monoclinic TaBiBa2O6 by HSE06 hybrid DFT → theoretical widest gap near the Fermi level 3.535 eV, theoretical gap between filled and empty levels 3.535 eV; vs measured: TaBiBa2O6 (R-3): band gap = 3.2 eV (film, 40 nm, optical absorption)
MnLiCs2O4 [Cmc21], point defect Fe_Mn, 1/4 substitution by GW (G0W0 from r2SCAN) → theoretical widest gap near the Fermi level 3.215 eV, theoretical gap between filled and empty levels 3.215 eV
Mn4C [Pm-3m] by DFT (PBEsol) (remark: doubtful) → theoretical band gap 0.00 eV
InCuS2(0 1 0) surface [Pna21], 7.7 Å thick layer by DFT (PBEsol) → surface energy 0.48 J/m²
Nb2BaO6 [Pbam], point defect Ru_Nb, 1/8 substitution by vdW-DF2 (remark: doubtful: it includes the strain energy of another functional's geometry) → substitution energy 7.24 eV
SnVS4 [Imma] by r2SCAN+rVV10 → density of states within about 0.4 eV of the Fermi level 0.440 states/eV per atom, spin polarisation near the Fermi level 77.13 %, largest spin moment on one atom 1.238 μB
Al3Pt12Nb [P4/mmm], point defect Si_Al (site 2 of 2), 1/6 substitution by v2-sregTM → density of states within about 0.4 eV of the Fermi level 0.456 states/eV per atom
W2PbK2O8 [R-3m] by DFT (PBEsol) → formation energy -2.08 eV per atom
Ba2IrAgC [P4/mmm], neutral C vacancy, 30-atom cell, from the pure elements by r2SCAN meta-GGA → formation energy 1.20 eV
MnRh2Al3 [P4/mmm], (110) surface, 8.3 Å film by HSEsol (remark: doubtful) → work function 4.92 eV
CrZnLa2O6 [R-3], point defect Al_Zn, 1/4 substitution by r2SCAN0 (remark: doubtful) → theoretical widest gap near the Fermi level 2.670 eV
PtLaSi2 [C2/c], point defect Ga_Si (3-fold site), 1/16 substitution by DFT (PBEsol) → substitution energy 0.31 eV